Experiment gives Al (Fm-3m) a volume of 16.41 Å³/atom (diffraction). When aluminum is calculated with DFT (PBE), the V/N is 16.5 Å^3/atom.
When a (001) thin film of cadmium(II) oxide (about 7 Å thick, with Mn for the outermost Cd) is calculated with DFT (PBE), the magnetic moment per atom is 1.67 μB/atom.
When a neutral mercury-on-zinc antisite defect (HgZn) in Cd2HgZnTe4 (P3m1) (32-atom cell) is calculated with r2SCAN meta-GGA, the average outward displacement of the defect's nearest neighbors is 0.135 Å and the displacement d_max of the most displaced host atom is 0.158 Å.
When the disilicon dinitride oxide(010) surface (Cmc21) (11.0 Å film) is calculated with PBE+D4, the electron affinity χ is 3.47 eV.
We ran r2SCAN meta-GGA on Zr2Sn2S5Se3 (Cm) and found that its length of lattice vector a is 13.00 Å, its b lattice parameter is 7.580 Å and its length of lattice vector c is 7.398 Å.
We ran HSE06@PBE on Mg3Cd3S3Te2Se (P31m) and found that its calculated Eg is 1.80 eV.
We ran PBE+D3(BJ) on a nanosheet of NbWS2Se2 (Cm) (2 layers) (remark: doubtful) and found that its work function is 5.82 eV.
When rhombohedral germanium monoselenide (R3m) is calculated with DFT (PBE), the conduction-band effective mass is 0.48 mₑ.